Compound  Space group  Case  Method  Remark  Result  lab value
NiCu  Pmmn  +0.75% biaxial strain in the (001) plane  GGA-PBE  -  electronic DOS in a window of about ±0.2 eV centered on the Fermi energy 0.972 states/eV per atom; avg. Fermi velocity vF 2.332 10⁵ m/s; spin polarisation in the vicinity of the Fermi level -46.34 %; maximum local spin moment 0.305 μB  -
ferroelectric LiNbO3  -  +2.4% biaxial strain in the (10-10) plane, other dimensions held  HSE06@PBE  -  computed energy band gap 5.32 eV  unstrained LiNbO3 (R3c): optical gap = 3.78 eV
ordered Sn0.5Si0.5TiO4  Cmm2, orthorhombic  -  SevenNet-0+D3(BJ) (machine-learned potential)  -  atomic volume 10.3 Å³/atom  -
SrRuO3  Pm-3m, cubic  on the lattice of SrHfO3  GGA-PBE  -  electronic DOS in a window of about ±0.2 eV centered on the Fermi energy 0.347 states/eV per atom; spin polarisation in the vicinity of the Fermi level -29.08 %; maximum local spin moment 1.713 μB  unstrained SrRuO3 (perovskite, Pnma): ordered moment = 1.4 μB (for Ru, neutron diffraction)
ordered CdS0.5Se0.5  Cm, monoclinic  Cm order with 44% unlike pairs  GGA-PBEsol  doubtful: it includes the strain energy of another functional's geometry  E_form -0.58 eV per atom  -
ordered Mg0.2Cd0.8S0.8Se0.2  I-4m2, tetragonal  -  PET-OMAD-S (machine-learned potential)  -  lowest zone-center optical phonon frequency (negative if imaginary) 35.40 cm⁻¹  -
CuSnO2  P4mm, tetragonal  -  r²SCAN+D3(BJ)  -  electronic DOS in a window of about ±0.2 eV centered on the Fermi energy 0.374 states/eV per atom; avg. Fermi velocity vF 3.784 10⁵ m/s  -
SiC  R3m, rhombohedral  at 3 GPa  GFN1-xTB (tight binding)  -  electronic DOS in a window of about ±0.2 eV centered on the Fermi energy 0.145 states/eV per atom  -
Fe3Cu3Sb2  P-4m2  -  MACE-MPA-0 (machine-learned potential)  -  C44 48.64 GPa  -
VCuBr2F  P2/m, monoclinic  -  PET-OMat-S (machine-learned potential)  -  atomic volume 21.5 Å³/atom  -
Ni20B6Sn3  Fm-3m  -3% uniaxial strain along [111]  r²SCAN  -  atomic volume 10.1 Å³/atom  unstrained Ni20B6Sn3 (Fm-3m): volume = 10.26 Å³/atom (diffraction)
Na14Co2O9  P-3, trigonal  -  PBE+U  -  E_form -1.47 eV per atom  -
TiMoRu3Co3  Pm, monoclinic  -  r²SCAN  -  E_form -0.04 eV per atom  -
Y2ScAlO6  P4/mmm  -  B3LYP  -  computed energy band gap 4.31 eV  -
Se5Te  C2, monoclinic  +3% biaxial strain in the (010) plane, other dimensions held  LDA  -  E_strain 13.90 meV per atom; average in-plane stress (tensile positive) 2.775 GPa  -
PbSi5Ge6  P3m1  +3% uniaxial strain along [0001]  LDA  -  electronic DOS in a window of about ±0.4 eV centered on the Fermi energy 0.153 states/eV per atom  -
Al2PAs  R3m  +3% biaxial strain in the (0001) plane  PET-OMat-S (machine-learned potential)  -  E_strain 19.71 meV per atom; average in-plane stress (tensile positive) 4.553 GPa  -
ordered W0.5Mo0.5S2  -  two-dimensional (2D) nanosheet, -2% uniaxial strain along a shortest lattice vector  GGA-PBEsol  -  electron affinity (EA) 3.94 eV  -
zinc-blende BP  F-43m  -3% uniaxial strain along [111]  GGA-PBEsol  -  atomic volume 11.3 Å³/atom  unstrained BP (F-43m): volume = 11.68 Å³/atom (diffraction)
CdSnHg2Se4  Pmmm, orthorhombic  -  vdW-DF-cx  -  computed energy band gap 0.00 eV  -
InGaNAs  R3m  -  GGA-PBEsol  -  incompressibility 91 GPa  -
Fe4Co5Pt  Cmmm, orthorhombic  +1% uniaxial strain along [001]  GGA-PBEsol  -  total magnetic moment per atom 1.93 μ_B/atom  -
InBi  F-43m, cubic  -2.4% biaxial strain in the (110) plane  GGA-PBE  -  density 6.859 g/cm3; mean NN distance 2.933 angstrom; minimum first-shell distance around In 2.933 angstrom; longest In bond length in the first coordination shell 2.954 angstrom; (110) out-of-plane strain 2.193 %  -
AgCuCl2  P3m1  -1.2% biaxial strain in the (0001) plane  GGA-PBE  -  lowest zone-center optical phonon frequency (negative if imaginary) 25.59 cm⁻¹  -
MnCoB2  I-4m2, tetragonal  -  GGA-PBE  -  density 6.996 g/cm3; mean NN distance 1.962 angstrom; lattice parameter along the a axis 2.949 angstrom; c 14.79 angstrom; average of the 7 shortest interatomic distances from the Mn site 2.177 angstrom  -
Si4C3Ge  Pm, monoclinic  -2% biaxial strain in the (001) plane  GGA-PBEsol  -  longest Si bond length in the first coordination shell 2.271 angstrom; (001) out-of-plane strain 1.624 %  -
Li3In  Fm-3m  on the lattice of Li3Hg  revPBE  -  lowest zone-center optical phonon frequency (negative if imaginary) 236.8 cm⁻¹  -
Pb2ZrSnO6  I4mm, tetragonal  -  mBJ  -  electron band mass 0.37 m₀  -
NaAgCl2  P4/mmm  -  MACE-MPA-0+D3(BJ) (machine-learned potential)  -  polycrystalline shear modulus in the Voigt-Reuss-Hill approximation 12.37 GPa; aggregate Young's modulus Y (VRH) 33.30 GPa; C11 50.97 GPa; C12 34.04 GPa; C13 22.41 GPa; C33 63.73 GPa  -
Cs2HgBiF6  Fm-3m  at 4 GPa  GGA-PBE  -  computed energy band gap 0.00 eV  -
Ag  Fm-3m  -  r²SCAN  -  avg. Fermi velocity vF 14.66 10⁵ m/s; m.p. 1000 K  melting point = 1234 K (fcc)
K6SbBi  P-6m2, hexagonal  -  LDA  doubtful: it includes the strain energy of another functional's geometry  E_form -0.48 eV per atom  -